Within mBEEF, CaMg2O8P2 (space group P-3) (remark: doubtful) is found to have a hole effective mass (harmonic mean over directions) of 4.547 m_0.
Within WC, O4SiSn (space group C222_1) (remark: doubtful) is found to have a hole effective mass (harmonic mean over directions) of 3.915 m_0.
AsHg2I2 (space group P-1) was studied in r2SCAN+D3(BJ), where its hole effective mass (harmonic mean over directions) equals 0.829 m_0.
CuNO3 (space group R-3c) was studied in DFT-PBEsol, where its hole effective mass (harmonic mean over directions) equals 1.984 m_0, its Hill shear modulus equals 19.18 GPa, its isotropic Young's modulus in the Voigt–Reuss–Hill (VRH) scheme equals 53.31 GPa, its single-crystal elastic constant C11 equals 132.3 GPa and its single-crystal elastic constant C12 equals 87.73 GPa.
Cd3MnTe4 (space group P-43m) was studied in DFT (r2SCAN) (remark: not the ground state), where its hole effective mass (harmonic mean over directions) equals 0.215 m_0, its maximum phonon frequency at Γ (simulation cell) equals 181.6 cm⁻¹, its maximum spin magnetic moment on a single atom equals 4.531 μ_B and its ΔE_mix vs. F-43m CdTe and F-43m MnTe equals -8.201 meV atom⁻¹.
Bi4Cs3Mg4Rb (space group I4mm) was studied in DFT (r2SCAN), where its hole effective mass (harmonic mean over directions) equals 0.445 m_0, its maximum phonon frequency at Γ (simulation cell) equals 241.6 cm⁻¹ and its ΔE_mix vs. P4/nmm CsMgBi and P4/nmm RbMgBi equals 1.933 meV atom⁻¹.
BaO6PtTe (space group P312) was studied in MS1, where its hole effective mass (harmonic mean over directions) equals 3.718 m_0.
GeHg2Te4 (space group I-42m) was studied in rev-vdW-DF2 (remark: doubtful: the gap is so narrow that the bands may be inverted), where its hole effective mass (harmonic mean over directions) equals 0.088 m_0. In experiments on GeHg2Te4 (I-4), the hole mass is 0.21 m_e (polycrystal, 323 K, density-of-states mass from Seebeck and Hall data).
Within DFT (LDA), GaInMo2O8 (space group P-3m1) (remark: doubtful) is found to have a hole effective mass (harmonic mean over directions) of 1.975 m_0.
GeMg4O8Si (space group F-43m) was studied in HLE16 (remark: doubtful), where its hole effective mass (harmonic mean over directions) equals 3.030 m_0.
Within DFT (r2SCAN), CuIrGeS4 (space group Imma) is found to have a hole effective mass (harmonic mean over directions) of 0.572 m_0.
Cd4Hg4S7Se (space group P3m1) was studied in DFT (r2SCAN), where its hole effective mass (harmonic mean over directions) equals 0.179 m_0.